HfTaC [#156] by DFT-PBEsol => enthalpy of formation -0.64 eV/atom
Al2PAs [R3m] by DFT-r2SCAN => enthalpy of formation -0.68 eV/atom
K₄HBr₃ [#221] by PET-OMAD-S (machine-learned potential) => enthalpy of formation -1.40 eV/atom
SnZnS₂ [#115] by DFT-r2SCAN => enthalpy of formation -0.45 eV/atom
SrGaSnH [#156] by DFT-PBEsol => enthalpy of formation -0.52 eV/atom
Cu3Au-type Ag₃Au by SCAN (remark: doubtful: it includes the strain energy of another functional's geometry) => enthalpy of formation -0.07 eV/atom
VZrTi₂N₂ [#38] by PET-OMAD-S (machine-learned potential) => enthalpy of formation -1.30 eV/atom
aluminium phosphate [#82] by AM05 (remark: doubtful: it includes the strain energy of another functional's geometry) => enthalpy of formation -2.61 eV/atom; vs experiment: AlPO4 (phase not stated): formation enthalpy -1733 kJ/mol (298 K)
TiAgGa₂ [#156] by DFT-r2SCAN => enthalpy of formation 0.02 eV/atom
TiIrAl [#107] by DFT-r2SCAN => enthalpy of formation -0.80 eV/atom
rhodium aluminide [#194] by DFT-r2SCAN => enthalpy of formation -0.78 eV/atom; vs experiment: RhAl (Pm-3m): formation enthalpy -212.7 kJ/mol (powder, direct synthesis calorimetry)
WSiC₂ [#160] by DFT-PBEsol => enthalpy of formation 0.30 eV/atom